Calculated properties

formula & symmetry & case & theory & remark & result & measured \\
\hline
InP & P63mc & on the lattice of InAs & DFT-PBEsol & doubtful: the gap is so narrow that the bands may be crossed or inverted & theoretical minimum direct energy gap 0.062 eV & InP (P63mc): band gap 1.42 eV (nanostructure, 300 K, photoluminescence) \\
SrSc2TiO6 & R3 & - & DFT (LDA) & - & formation enthalpy -3.67 eV/atom & - \\
rock-salt AgCl & - & +1% biaxial strain parallel to (001), zero out-of-plane strain & DFT-PBEsol & - & harmonic mean of the directional hole effective masses 0.614 mₑ & - \\
A15 Mo3Ga & - & +1.5% (001) biaxial strain & DFT-PBE & - & density ρ 9.512 g/cm3; average nearest-neighbor distance ⟨dNN⟩ 2.562 Å; minimum distance from Ga to its nearest neighbors 2.765 Å; longest center-to-vertex distance in the Ga coordination polyhedron 2.815 Å; strain component in the direction normal to (001) -0.883 % & - \\
La2FeAlO6 & C2/m & - & RPBE & doubtful: it includes the strain energy of another functional's geometry & formation enthalpy -2.75 eV/atom & - \\
1T-PdTe2 & - & - & CHGNet 0.3.0 (machine-learned potential) & - & volume per atom 25.5 Å³/atom & volume 23.90 Å³/atom (113 K, diffraction) \\
CaMnSO2 & P4/mmm & P = 2 GPa & DFT-PBE & - & N(E) within ~0.4 eV of EF 0.273 states/eV per atom; maximum spin magnetic moment on a single atom 2.531 Bohr magnetons & - \\
Pt3ZnO6 & Cmmm & under uniaxial strain of +1.5% in the [100] direction, other dimensions fixed & DFT-r2SCAN & - & electron effective mass m* 0.63 mₑ & - \\
TaS2 & R-3m & - & PBE+D3(BJ) & - & lattice constant a 3.328 Å; lattice parameter c 17.83 Å; density ρ 7.136 g/cm3; average nearest-neighbor distance ⟨dNN⟩ 2.466 Å & TaS2 (trigonal): density 7.1 g/cm³ (powder, pyknometric) \\
α-PbF2 & Pnma & - & DFT-r2SCAN & - & electron effective mass m* 0.85 mₑ & - \\
LaB6 & Pm-3m & P = 6 GPa & DFT (LDA) & - & N(E) within ~0.2 eV of EF 0.129 states/eV per atom & - \\
ScAlN2 & P4/mmm & - & DFT-r2SCAN & - & volume per atom 10.1 Å³/atom & - \\
MnP-type FeAs & Pnma & - & DFT (LDA) & doubtful & N(E) within ~0.2 eV of EF 0.502 states/eV per atom & - \\
GaPb3 & P63/mmc & +3% (0001) biaxial strain & DFT-PBE & - & lattice constant a 7.048 Å; lattice parameter c 5.630 Å; density ρ 9.480 g/cm3; average nearest-neighbor distance ⟨dNN⟩ 3.451 Å; minimum distance from Ga to its nearest neighbors 3.451 Å; longest center-to-vertex distance in the Ga coordination polyhedron 3.524 Å & - \\
TiO2 & P6422 & -3% (0001) biaxial strain & DFT-HSE06 & - & theoretical bandgap 5.10 eV & unstrained TiO2 (anatase, I41/amd): band gap 3.3 eV (298 K, stated as direct) \\
Co4GeSi3 & R3 & - & DFT-r2SCAN & - & volume per atom 10.9 Å³/atom & - \\